First-principles data

Formula & Space group & System & Theory & Remark & Volume [Å³ per atom] & measured \\
\hline
rhombohedral CO2 & #167 & pressure: 1 GPa & r²SCAN+D3(BJ) & - & 12.8 & CO2 (Pa-3) at ambient pressure: volume 14.82 Å³/atom (150 K, diffraction) \\
monoclinic AuCu5Mg8Ge2 & #12 & pressure: 2 GPa & BEEF-vdW & - & 16.6 & - \\
tetragonal Al2AgNiRu2 & #99 & pressure: 5 GPa & PBEsol & - & 13.0 & - \\
orthorhombic Au2Cs4SbP & #38 & - & r²SCAN & - & 39.0 & - \\
tetragonal HfGeS4 & #88 & - & r²SCAN & - & 19.3 & - \\
fluorite-type SnO2 & Fm-3m & - & HSE06 & - & 10.8 & SnO2 (P42/mnm): volume 11.91 Å³/atom (diffraction) \\
Fe9Mo3Co2 & Amm2 & at 5 GPa & r²SCAN & doubtful & 12.1 & - \\
rhombohedral VNa3Te4 & #160 & pressure: 3 GPa & r²SCAN & - & 27.5 & - \\